Calculated properties

| compound | space group | system | expt. | theory | remark | result |
|---|---|---|---|---|---|---|
| orthorhombic BaNiOSe | Cmcm | +0.5% axial strain in the [100] direction | - | DFT (PBE) | - | cell parameter a 4.125 Å; b 12.78 Å; lattice parameter c 6.237 Å; mass per unit volume 5.877 g/cm³; average nearest-neighbour interatomic distance 2.286 Å; d_min(Se–first shell) 2.356 Å |
| orthorhombic W2Ni3Co3 | Amm2 | - | - | DFT (PBE) | - | DOS within ~0.2 eV of EF 0.786 states/eV per atom |
| SrSeO3 | P21/m | - | - | r²SCAN+rVV10 | - | GH 33.33 GPa; Young's modulus (Voigt–Reuss–Hill average) 84.94 GPa; Hill-averaged Poisson ratio 0.274; speed of sound (longitudinal, polycrystalline) 4.746 km/s; isotropic aggregate VS 2.647 km/s |
| Cs4Rb2Co2O5 | C2/m | - | - | PBE+U | - | highest spin moment of any atom 2.520 Bohr magnetons |
| orthorhombic La2Ag3Ni3Al4 | Amm2 | - | - | DFT (PBE) | - | heat of formation -0.39 eV per atom |
| monoclinic GeSi2 | C2/m | +3.6% axial strain in the [100] direction | - | Tersoff (force field) | - | strain energy 13.09 meV per atom; uniaxial stress (+ tensile, − compressive) 5.575 GPa |
| trigonal TaSnSe4 | P-3m1 | ε_biax = -1.5% in the (0001) plane | - | optB88-vdW | - | DOS within ~0.2 eV of EF 0.373 states/eV per atom; strain energy 4.751 meV per atom; ⟨σ∥⟩ (tension positive) -2.167 GPa |
| tetragonal SnSb2Te4 | I-4m2 | - | SnSb2Te4 (R-3m): formation enthalpy -140.4 kJ/mol, or -0.2079 eV/atom (298 K, EMF) | PET-OMAD-S (machine-learned potential) | - | heat of formation -0.07 eV per atom |
| trigonal SnZnSeTe | P3m1 | - | - | HSE06 hybrid DFT | - | computed lowest direct band-gap energy E_dir 1.742 eV |
| WSe3 | P4/ncc | - | - | revTPSS | - | directionally averaged hole effective mass (harmonic mean) 1.128 mₑ |
| HgZnS2 | P3m1 | - | - | GW (G₀W₀@PBE) | - | computed lowest direct band-gap energy E_dir 1.059 eV |
| paraelectric lithium metaniobate | - | - | LiNbO3 (R3c): formation enthalpy -1338 kJ/mol | r2SCAN meta-GGA | doubtful: it includes the strain energy of another functional's geometry | heat of formation -2.68 eV per atom |
| InGaN2 | P3m1 | - | In0.5Ga0.5N (alloy, wurtzite, P63mc): band gap 1.75 eV (film, 295 K, optical absorption) | DFT (PBEsol) | - | computed lowest direct band-gap energy E_dir 0.313 eV |
| tetragonal TiTaNbC3 | I4mm | - | - | SevenNet-l3i5 (machine-learned potential) | - | volume 11.0 A^3/atom |
| MgCdAsCl | P-6m2 | - | - | PET-OMAD-S (machine-learned potential) | - | bulk modulus K 49 GPa |
| PbSn4Se5 | I4/mmm | -1.6% biaxial strain in the (001) plane | - | optB88-vdW | - | strain energy 6.220 meV per atom; ⟨σ∥⟩ (tension positive) -2.293 GPa |
| trigonal Ga2NAs | P3m1 | - | - | r2SCAN meta-GGA | - | heat of formation -0.20 eV per atom |
| 2H-CuGaO2 | P63/mmc | - | CuGaO2 (R-3m): volume 11.32 Å³/atom (diffraction) | DFT-LDA | - | volume 10.6 A^3/atom |
| tetragonal RuAl2 | I4/mmm | - | - | DFT (PBE) | - | minimum optical phonon frequency ω_min at the Γ point (imaginary modes negative) 246.7 cm^-1 |
| monoclinic ordered SnCd2Se1.5Te1.5 | Cm | - | - | MACE-MPA-0 (machine-learned potential) | - | bulk modulus K 28 GPa |
| orthorhombic Cr2RuB2 | Cmcm | - | - | DFT (PBE) | - | magnetic moment 0.10 μB per atom |
| cubic ordered Zn2Sn0.5Si0.5O4 | F-43m | applied [110]–[001] shear of +3.6% | - | r2SCAN meta-GGA | - | strain energy 3.104 meV per atom; tangential stress 2.596 GPa |
| hexagonal ReNbTe4 | P-6m2 | under 4 GPa | - | rev-vdW-DF2 | - | volume 23.9 A^3/atom |
| hexagonal ordered ZnS0.5Se0.5 | P6_3mc | - | - | DFT (PBEsol) | without LO-TO splitting | ω_max(Γ) 332 cm^-1 |
| tetragonal HfNi2Si2 | I4/mmm | +3% (100) biaxial strain, out-of-plane dimension fixed | - | DFT (PBEsol) | - | average nearest-neighbour interatomic distance 2.410 Å; d_min(Hf–first shell) 2.913 Å; longest Hf bond length in the first coordination shell 3.156 Å |
| monoclinic Cr2F5 (dichromium pentafluoride) | C2/c | - | ordered moment 3.59 μB (for Cr, 2 K, neutron powder diffraction) | DFT (PBEsol) | - | highest spin moment of any atom 2.923 Bohr magnetons |
| rhombohedral ordered KCl0.75Br0.25 | R-3m | - | - | PBE+D3 | - | electron effective mass 0.44 mₑ |
| rhombohedral SbAuNAs | R3m | under 3 GPa | - | DFT (PBEsol) | - | electronic DOS g(EF) 0.321 states/eV per atom; average band velocity magnitude at EF 4.943 10⁵ m/s |
| Co2HfSi2 | I4/mmm | at 4 GPa | - | DFT (PBE) | - | volumetric change -1.978 % |
| rhombohedral BaZnC2O6 | R-3m | - | - | DFT (PBEsol) | - | directionally averaged hole effective mass (harmonic mean) 1.721 mₑ; GH 27.53 GPa; Young's modulus (Voigt–Reuss–Hill average) 74.53 GPa; c11 185.6 GPa; c12 83.94 GPa |
| CdHgSnSe4 | I-4 | - | - | PET-OMat-S (machine-learned potential) | - | bulk modulus K 24 GPa |
| orthorhombic ScGaAlN3 | Cmcm | - | - | mBJ | - | electron effective mass 0.76 mₑ |